DFT (LDA) predicts that a (100)-oriented surface of orthorhombic Li2SnO3 (Cmc2_1, No. 36) (thickness t = 15.1 Å) has an E_vac − E_VBM of 6.51 eV.
r2SCAN+SOC predicts that the (001) surface of Y2Pt2In3 (C2/m) (13.6 Å film) has a vacuum work function of 4.06 eV.
DFT-r2SCAN gives a neutral Mo vacancy (next to 6 Te) in WMoS2SeTe (P3m1) (36-atom cell, from the pure elements) (remark: doubtful: it includes the strain energy of another functional's geometry) a formation energy E_f of 2.49 eV.
DFT-r2SCAN gives a (010)-oriented surface of monoclinic Sr6GeN2 (C2/m, No. 12) (thickness t = 7.9 Å) an avg. NN distance rNN of 2.579 Å, a slab thickness d between the centres of the outermost atoms of 6.220 Å and a min. internuclear distance of 2.397 Å.
DFT-PBEsol gives a (110)-oriented surface of tetragonal Sc3CoZn2 (P4/mmm, No. 123) (thickness t = 6.8 Å) (remark: doubtful) a maximum atom-resolved spin moment of 0.000 μ_B.
DFT-HSE06 predicts that a (001)-oriented surface of monoclinic WPt3Ni (C2/c, No. 15) (thickness t = 8.8 Å) (remark: doubtful: it includes the strain energy of another functional's geometry) has a surface energy of 2.20 J m-2.
DFT-HSE06 gives a (110)-oriented surface of tetragonal Pd4Au5 (I4/mmm, No. 139) (thickness t = 12.0 Å) a vacuum work function of 5.28 eV.
DFT-HSE06 gives the neutral gallium self-interstitial in hexagonal Zr2GaN (P6_3/mmc, No. 194) (32-atom simulation cell) an electronic density of states near the Fermi level (within about 0.4 eV) of 0.302 states/eV per atom.
DFT-PBEsol gives orthorhombic Be2Zr (Cmmm, No. 65) a volume per atom of 13.3 Å³ per atom.
DFT-PBEsol predicts that a neutral cobalt-on-copper antisite in rhombohedral CoCu2Al4 (R-3m, No. 166) (28-atom cell, μi = μi(pure element)) has a formation energy E_f of -0.33 eV.
r2SCAN+D3(BJ) predicts that an iodine atom occupying a selenium lattice site in tetragonal ordered ZnS0.2Se0.8 (I-4, No. 82) (substituted fraction x = 1/16) (remark: doubtful: it includes the strain energy of another functional's geometry) has a substitution energy E_sub of 2.29 eV.
HSE12s predicts that a slab model of the (11-20) surface of ordered InP0.75Sb0.25 (~11 Å slab cut parallel to the {110} planes of the cubic parent structure) has a theoretical band-gap energy of 1.19 eV.
DFT-PBEsol predicts that a (110)-oriented surface of tetragonal ordered Zr0.75Ti0.25Rh (P4/mmm, No. 123) (thickness t = 8.8 Å) has a surface energy of 1.79 J m-2.
vdW-DF-C09 predicts that a neutral gallium-on-antimony antisite in orthorhombic GaBAsSb (Pmm2, No. 25) (32-atom simulation cell) has an electronic density of states near the Fermi level (within about 0.4 eV) of 0.089 states/eV per atom.
SevenNet-l3i5 (machine-learned potential) gives monoclinic Ti2Nb3Ru5 (C2/m, No. 12) a lowest optical-branch frequency at the BZ center (negative for an imaginary mode) of -44.71 cm^-1.
DFT (LDA) predicts that a neutral Rh-on-Zr antisite in ZrRhAl5 (P4/mmm) (28-atom cell, from the pure elements) (remark: doubtful: it includes the strain energy of another functional's geometry) has a formation energy E_f of 1.18 eV.
DFT (LDA) gives the (001) surface of CrAsTe (P213) (12.5 Å film) a CBM depth below vacuum of 4.70 eV.
GLLB-SC predicts that monoclinic Cd3Zn3S2Te3Se (Pm, No. 6) has a theoretical band-gap energy of 1.16 eV.
DFT-r2SCAN gives Zn2AlGa3Se8 (R-3m) a formation energy of -0.71 eV/atom.
DFT-HSE06 gives a (0001)-oriented surface of rhombohedral Sc4Rh2Ga (R-3m, No. 166) (thickness t = 21.8 Å) (remark: doubtful: it includes the strain energy of another functional's geometry) a surface energy of 1.10 J m-2.
WC predicts that a (100)-oriented surface of orthorhombic Au3Ag2In (Pmmn, No. 59) (thickness t = 9.6 Å) has an electronic density of states near the Fermi level (within about 0.2 eV) of 0.319 states/eV per atom.
DFT (LDA) gives a (100)-oriented surface of β-NaFeO2-type MgSnN2 (thickness t = 5.9 Å) an E_vac − E_VBM of 4.95 eV.
DFT-r2SCAN gives Co2FeSi (Fm-3m) an electronic density of states near the Fermi level (within about 0.4 eV) of 0.311 states/eV per atom, a spin polarization near EF of -11.08 % and a maximum atom-resolved spin moment of 3.124 μ_B. Experimentally, it has an ordered moment of 2.6 μB (L2_1 full Heusler, for Fe, 300 K, XMCD at L2).
DFT-PBEsol predicts that Ag substituting for Pd in SrPdIn4 (P21/m) (1 in 4) has an electronic density of states near the Fermi level (within about 0.4 eV) of 0.373 states/eV per atom.